DFT results

ordered Y<sub>2</sub>Hf<sub>1.5</sub>Zr<sub>1.5</sub>O<sub>9</sub> in Cm, monoclinic, at 5 GPa by BEEF-vdW -> volume 14.0 Å³/atom
CdC<sub>2</sub>N<sub>2</sub>S<sub>2</sub> in C2/c, monoclinic, on the lattice of CaC2N2S2 by HSE06 hybrid DFT -> electron effective mass 1.04 m_e
Hf<sub>2</sub>FePtSb<sub>2</sub> in I-42d, tetragonal, +1.2% biaxial strain in the (001) plane by AK13 (remark: doubtful) -> electron effective mass 3.15 m_e
C<sub>18</sub>H<sub>10</sub>Cl<sub>2</sub> in P-1, triclinic, at 6 GPa by DFT-LDA -> hole mass (harmonic mean over directions) 1.718 m_e
URuSn<sub>5</sub> in P4/mmm, tetragonal by MACE-MPA-0 (machine-learned potential) -> lowest optical phonon at the zone centre (negative if imaginary) 70.57 cm⁻¹
Au<sub>3</sub>AgIn<sub>3</sub>Sb<sub>2</sub> in I-4m2, tetragonal by HSE06 hybrid DFT -> volume 24.2 Å³/atom
ZrFePd<sub>2</sub> in I4/mmm, tetragonal by HSE06 hybrid DFT -> lowest optical phonon at the zone centre (negative if imaginary) 120.8 cm⁻¹
B2 CoGa, +3.6% uniaxial strain along [001] by DFT-LDA -> volume 11.2 Å³/atom [measured: unstrained CoGa (Pm-3m): volume = 11.98 Å³/atom (diffraction)]
CsCl-type neptunium monoarsenide by mBEEF -> volume 20.3 Å³/atom [measured: NpAs (Fm-3m): volume = 24.67 Å³/atom (diffraction)]
C<sub>8</sub>H<sub>18</sub>N<sub>2</sub>Te<sub>4</sub> in C2/m, monoclinic, at 0.5 GPa by r²SCAN+D3(BJ) -> electron effective mass 1.42 m_e
trimanganese silicide in P6<sub>3</sub>/mmc, hexagonal by PBEsol+DMFT (remark: not the ground state) -> calculated band gap 0.00 eV [measured: Mn3Si (Fm-3m): band gap = 0 eV (metallic, no gap)]
LiIn<sub>5</sub>S<sub>4</sub>Se<sub>4</sub> in P-42m, tetragonal by HSE06 hybrid DFT -> calculated smallest direct gap 2.123 eV
ordered RbSbS<sub>0.5</sub>Se<sub>1.5</sub> in P1, triclinic by mTASK -> hole mass (harmonic mean over directions) 1.879 m_e
LuZnPO in R-3m, rhombohedral, +1.2% uniaxial strain along [0001] by GGA-PBEsol -> energy relative to the unstrained cell 1.172 meV/atom, uniaxial stress, positive in tension 2.090 GPa
BaCaCdP<sub>2</sub> in Cmc2<sub>1</sub>, orthorhombic by GGA-PBEsol -> calculated smallest direct gap 1.032 eV
MnCo2Pt4Ni in P2/m by PET-OMat-S (machine-learned potential) -> formation energy -0.16 eV/atom
Ge2H4O2SSe in Pc, at 2 GPa by RS-DDH -> calculated band gap 3.90 eV
Mo<sub>3</sub>GaC<sub>2</sub> in P6<sub>3</sub>/mmc, hexagonal by r2SCAN meta-GGA -> density of states within about 0.4 eV of the Fermi level 0.651 states/eV per atom, shear modulus (Hill average) 110.0 GPa, Young's modulus (Hill average) 285.1 GPa, elastic constant C11 376.8 GPa, elastic constant C12 166.9 GPa, elastic constant C13 163.2 GPa
In5Ga3Se8 in P3m1 by DFT-LDA (remark: doubtful: it includes the strain energy of another functional's geometry) -> formation energy -0.49 eV/atom
ZrTiVS<sub>6</sub> in Cm, monoclinic by HSE06+D3(BJ) -> magnetic moment 0.11 μB/atom
Co<sub>5</sub>Al<sub>3</sub> in P3m1, trigonal by r2SCAN meta-GGA (remark: doubtful; without LO-TO splitting) -> highest zone-center phonon 374 cm-1
DyCu3B2 in P6/mmm, hexagonal by PBEsol+U -> spin polarisation near the Fermi level 5.38 %, largest spin moment on one atom 5.072 μB
Fe3Cu in Cmcm by PET-OMat-S (machine-learned potential) -> volume 11.7 Å³/atom
FeCl<sub>2</sub>F<sub>6</sub> in R-3, rhombohedral, at 6 GPa by SCAN+rVV10 -> density of states within about 0.2 eV of the Fermi level 0.550 states/eV per atom, spin polarisation near the Fermi level 99.96 %, largest spin moment on one atom 2.303 μB
Ca<sub>7</sub>As<sub>3</sub>O<sub>2</sub> in I4/mmm, tetragonal by DFT-LDA -> density of states within about 0.4 eV of the Fermi level 0.433 states/eV per atom
VNbO4 in Cmm2, spins 120° spiral by HSE06 hybrid DFT -> largest spin moment on one atom 1.787 μB
Ir<sub>5</sub>Cu in P4/mmm, tetragonal, on the lattice of Ni5Cu by DFT-LDA -> density of states within about 0.2 eV of the Fermi level 0.631 states/eV per atom
Nb<sub>4</sub>GaC<sub>3</sub> in P6<sub>3</sub>/mmc, hexagonal by OFR2 -> density of states within about 0.4 eV of the Fermi level 0.318 states/eV per atom
SrMgZnF<sub>6</sub> in P312, trigonal by HSE06 hybrid DFT -> calculated band gap 7.74 eV
Cs<sub>2</sub>HfF<sub>4</sub>Br<sub>2</sub> in C2/m, monoclinic by PET-MAD-S 1.6 (machine-learned potential) (remark: doubtful: it relaxed to a cell whose proportions differ from the given one's by over 8%) -> volume 27.2 Å³/atom
Ti<sub>4</sub>CoAu in P4/mmm, tetragonal by r2SCAN meta-GGA -> formation energy -0.34 eV/atom
Cd<sub>2</sub>ZnSSe<sub>2</sub> in Cmc2<sub>1</sub>, orthorhombic by evGW0@r²SCAN -> calculated band gap 2.16 eV